When YSc₄AlN₆ (space group P3m1) is calculated with optB88-vdW (remark: doubtful: the gap is so narrow that the bands may be crossed or inverted), the calculated smallest direct gap is 1.137 eV.

When Hf4Ni4TlInSb2 (space group I-4) (on the lattice of Hf4Pt4TlInSb2) is calculated with GGA-PBEsol, the calculated smallest direct gap is 0.270 eV.

We ran PBEsol+D3 on boron tribromide (space group P6₃/m) (pressure: 8 GPa) and found that its calculated smallest direct gap is 2.726 eV.

We ran r²SCAN on ScBiH₂ClI₃ (space group P3m1) and found that its calculated smallest direct gap is 1.457 eV.

We ran TPSS on Sr₃Ge₂O₇ (space group I4/mmm) (uniaxial strain ε = +3% along [110]) and found that its calculated smallest direct gap is 2.213 eV.

When C₃H₇SbO₂ (space group P1̄) is calculated with vdW-DF2, the calculated smallest direct gap is 3.730 eV.

When CsK₃S₂ (space group P4̄m2) (lattice fixed to that of CsRb₃S₂) is calculated with DD-r2SCANH, the calculated smallest direct gap is 4.124 eV.

We ran GGA-PBEsol on SrMgO₄ (space group C2) (biaxially strained by +0.5% in the (100) plane) and found that its calculated smallest direct gap is 3.374 eV.

We ran HSE03+SOC on Pb₇S₅Se₂ (space group C2/m) and found that its calculated smallest direct gap is 0.201 eV.

We ran HSE06+D3 on C₄H₆Cl₁₀Sn₄ (space group P1̄) and found that its calculated smallest direct gap is 4.114 eV.

We ran rev-vdW-DF2 on Hf₂TeSeH₂Br₂ (space group Pm) and found that its calculated smallest direct gap is 1.675 eV.

When AgNCO (space group P21/m) (at 3 GPa) is calculated with GW (G0W0 from PBE), the calculated smallest direct gap is 4.874 eV.

We ran r²SCAN on AgHg₂AlSe₂S₂ (space group P1) and found that its calculated smallest direct gap is 0.676 eV.

We ran GGA-PBEsol on Be3CdHg3S7 (space group R3m) and found that its calculated smallest direct gap is 0.274 eV.

When SiBi₄Te₇ (space group P3̄m1) ((0001)-plane biaxial strain: +1.5%, cell clamped out of plane) is calculated with EV93, the calculated smallest direct gap is 0.757 eV.

When B6As5Sb (space group Cm) is calculated with HSE, the calculated smallest direct gap is 1.754 eV.

We ran r2SCAN-L on 2H beta-gallium selenide (+2% [112̄0] uniaxial strain, lateral dimensions fixed) and found that its calculated smallest direct gap is 1.160 eV. As measured, unstrained GaSe (P63/mmc) has a smallest direct gap of 1.97 eV (powder, diffuse reflectance).

We ran optPBE-vdW on carbon diselenide (space group C2/c) and found that its calculated smallest direct gap is 1.979 eV.

When Zn₄S₂SeTe (space group P3m1) (+2% [0001] uniaxial strain, lateral dimensions fixed) is calculated with rev-vdW-DF2 (remark: doubtful: the gap is so narrow that the bands may be crossed or inverted), the calculated smallest direct gap is 0.031 eV.

We ran HSE on NaSrGeNbO₆ (space group F4̄3m) (lattice fixed to that of NaSrSnNbO₆) and found that its calculated smallest direct gap is 3.941 eV.

When CsSnS3 (space group P-1) is calculated with HSE, the calculated smallest direct gap is 2.904 eV. Experimentally, it has a band gap of 2.44 eV (triclinic).

When GaBiV₂O₈ (space group P1̄) (lattice fixed to that of InGaV₂O₈) is calculated with HSE, the calculated smallest direct gap is 2.306 eV.

When C₇H₁₀O₅ (space group P2₁) is calculated with HSE06+D3(BJ), the calculated smallest direct gap is 6.472 eV.

When carbon dioxide (space group P4₂/mnm) (pressure: 2 GPa) is calculated with DD-r2SCANH, the calculated smallest direct gap is 12.29 eV.

We ran rev-vdW-DF2 on Sn2SeTe (space group Cm) (+1% uniaxial strain along [100]) and found that its calculated smallest direct gap is 0.651 eV.

When PSeF₃ (space group Pmn2₁) (pressure: 8 GPa) is calculated with DFT-LDA, the calculated smallest direct gap is 3.521 eV.

We ran HSE06+D3(BJ) on C4H12Sn (space group Pnma) and found that its calculated smallest direct gap is 6.225 eV.

We ran DD-r2SCANH on CBrN (space group Pmmn) (biaxially strained by +0.8% in the (010) plane) and found that its calculated smallest direct gap is 8.740 eV.

When K₂ScInO₄ (space group P6̄m2) ((0001)-plane biaxial strain: +2%, cell clamped out of plane) is calculated with GGA-PBEsol, the calculated smallest direct gap is 2.231 eV.

When In2Al2PAs3 (space group Cmm2) is calculated with GLLB-SC, the calculated smallest direct gap is 1.781 eV.

We ran r2SCANh on Ca₄HfPtO₈ (space group P2/m) and found that its calculated smallest direct gap is 2.738 eV and its median energy of the optical transitions is 9.474 eV.

When MgZnSe2 (space group R3m) (+1.6% biaxial strain in the (10-10) plane) is calculated with GW (G0W0 from PBEsol), the calculated smallest direct gap is 2.524 eV.